According to DFT (PBEsol), Al3PAs2 (P6_3mc, no. 186) has a harmonic average of the effective mass of holes over crystal directions of 0.318 m_0, a polycrystalline shear modulus in the Voigt-Reuss-Hill approximation of 40.02 GPa, a VRH Young's modulus of 102.3 GPa, an elastic constant C11 of 136.1 GPa and an elastic constant C12 of 53.93 GPa.
At the DD-r2SCANH level, WMoTeS2Se (Pm) shows a calculated Eg of 1.27 eV.
According to AM05, RbNaSe (P4/nmm, no. 129) has a volume per atom of 31.5 Å^3/atom.
According to HSE06 hybrid DFT, LaSbAs2O8 (I-4, no. 82) has a volume per atom of 12.7 Å^3/atom.
According to DFT (PBEsol), PdNi (Pm-3m, no. 221) has a volume per atom of 12.6 Å^3/atom.
According to SCAN, MnIrCoGe (F-43m) (at 9 GPa) has a net magnetic moment μ of 1.25 μB/atom.
According to PET-OMAD-S (machine-learned potential), Li2PdH6 (Fm-3m, no. 225) has a longitudinal sound velocity vl (polycrystalline) of 4.110 km s⁻¹, a polycrystalline transverse sound velocity of 2.381 km s⁻¹ and a Debye temperature from elastic constants of 394.5 K.
At the r2SCAN+D3(BJ) level, zircon-type yttrium orthovanadate shows a volume per atom of 13.2 Å^3/atom. In the lab, it shows a volume of 13.28 Å³/atom (diffraction).
According to r2SCAN+rVV10, PtInF6 (C2/m) has a lattice constant a of 5.311 angstrom, a lattice constant b of 8.138 angstrom, a length of lattice vector c of 5.284 angstrom, a theoretical density of 6.370 g/cm^3, a mean nearest-neighbor separation of 1.997 angstrom and a lattice angle β of the conventional cell of 104.6 degrees.
At the PET-OMAD-S (machine-learned potential) level, AuCuIn2Te4 (I-4, no. 82) shows an elastic constant C44 of 23.05 GPa, a polycrystalline Poisson's ratio ν (Hill average) of 0.354, a longitudinal sound velocity vl (polycrystalline) of 3.229 km s⁻¹, a polycrystalline transverse sound velocity of 1.534 km s⁻¹ and a Debye temperature from elastic constants of 163.1 K.
At the HSE06 hybrid DFT level, CGe2Si5 (I-42m, no. 121) shows a minimum optical phonon frequency ω_min at the Γ point (imaginary modes negative) of 155.4 cm⁻¹.
According to HSE06 hybrid DFT, strontium carbide (SrC2) (C2/m, no. 12) has a calculated Eg of 3.65 eV.
At the HSE06+D3 level, ScClBr2 (C2/m) shows a theoretical density of 3.243 g/cm^3, a mean nearest-neighbor separation of 2.571 angstrom, a lattice constant a of 6.712 angstrom, a lattice constant b of 11.31 angstrom, a length of lattice vector c of 6.826 angstrom and a lattice angle β of the conventional cell of 108.3 degrees.
At the DFT-LDA level, In4TeSe2S (Pm, no. 6) shows a calculated smallest direct gap of 0.305 eV.
According to r2SCAN meta-GGA, ordered Mo0.375W0.625 (Pmm2, no. 25) (fixed Nb3W5 cell) has a mean nearest-neighbor separation of 2.635 angstrom and a Mo-site bond length averaged over the 14 nearest neighbours of 2.981 angstrom.
According to r2SCAN+rVV10, Ga4PAs2Sb (Amm2, no. 38) has a formation energy of -0.35 eV/atom.